Simulation summary

Crystal & Symmetry & System & Method & Remark & Result & lab value \\
\hline
MnInSr₂O₅F & Pmmm & - & PBE & not the ground state & maximum local spin moment 2.389 Bohr magnetons & - \\
PdYC₂ & Amm2 & - & PET-OMat-S (machine-learned potential) & without LO-TO splitting & highest Γ-point phonon frequency 1405 cm^-1 & - \\
AuS & F-43m & - & PBEsol & - & B0 90 GPa & - \\
Mg2Cd2CaZnSe6 & Cm & - & PBEsol & - & static k value 8.9 & - \\
Mo₂BiCsO₈ & P3̄m1 & - & SCAN & - & effective mass of electrons 1.46 m_0 & - \\
ordered In₀.₂Ga₀.₈Sb & Cm & - & SevenNet-l3i5 (machine-learned potential) & - & B0 27 GPa & - \\
ScInN2 & Pm & - & LDA & - & effective mass of electrons 0.41 m_0 & - \\
ReTe₂ & Pa3̄ & ε_biax = -1.6% in the (110) plane & PBE & - & average volume per atom 23.1 Å^3/atom & - \\
In₂B₄N₃Sb₃ & P3m1 & - & r2SCAN+rVV10 & - & calculated Eg 0.00 eV & - \\
ScGa3Al2N6 & Cm & +1.5% uniaxial strain along [100] & PET-OMAD-S (machine-learned potential) & - & average volume per atom 11.6 Å^3/atom & - \\
NaNiSe2 & C2/c & +2% biaxial strain in the (001) plane & PET-OMat-S (machine-learned potential) & doubtful: it relaxed to a cell whose proportions differ from the given one's by over 8% & average volume per atom 22.1 Å^3/atom & - \\
CsMnCl3 & R-3m & -1.5% uniaxial strain along [1-100] & PBEsol & not the ground state & average lateral strain 0.377 % & - \\
Bi₅Sb₃Se₁₂ & Pm & - & GFN1-xTB (tight binding) & without LO-TO splitting & highest Γ-point phonon frequency 239 cm^-1 & - \\
ZrNb₂TaN₄ & R3m & - & PBE & - & crystal density 9.617 g/cc; ⟨dNN⟩ 2.213 Å; a 3.154 Å; cell length c 30.90 Å; mean bond length between the Zr site and its 6 nearest neighbours 2.281 Å & - \\
Cu₂AgNi & P4mm & - & PBEsol & - & average volume per atom 12.5 Å^3/atom & - \\
Mo₅W & C2/m & ε_biax = +2% in the (100) plane & PBEsol & - & density of electronic states g(E) within roughly 0.2 eV on either side of the Fermi level 0.584 states/eV per atom; strain-induced change in total energy 16.72 meV per atom; mean in-plane stress (negative in compression) 8.657 GPa & - \\
RuNi3Si8 & R-3m & - & LAK & doubtful: it includes the strain energy of another functional's geometry & E_form -0.20 eV per atom & - \\
VMo₂NbS₈ & P6̄m2 & - & LDA & - & net magnetization 0.03 μ_B/atom & - \\
Sc₂PCl₃ & P4/mmm & +1.5% strain applied along the [110] axis & PW91 & - & average volume per atom 23.1 Å^3/atom & - \\
P₄S₅ & P2₁/m & pressure: 1 GPa & rev-vdW-DF2 & - & calculated Eg 1.96 eV & - \\
SbSBr & Pnma & in the unit cell of SbSI & rev-vdW-DF2 & - & calculated Eg 1.63 eV & unstrained SbSBr (Pnma): optical gap 2.2 eV (approximate, light absorption) \\
InTe & - & atomically thin sheet, in the unit cell of InSe & optB88-vdW & - & electron affinity χ 4.00 eV & - \\
perovskite-type YRh3B & Pm-3m & +4.5% biaxial strain in the (110) plane & PBEsol & - & average volume per atom 15.1 Å^3/atom & unstrained YRh3B (Pm-3m): volume 14.44 Å³/atom (diffraction) \\
PbGeO2 & Cm & - & mBJ & - & effective mass of electrons 0.54 m_0 & - \\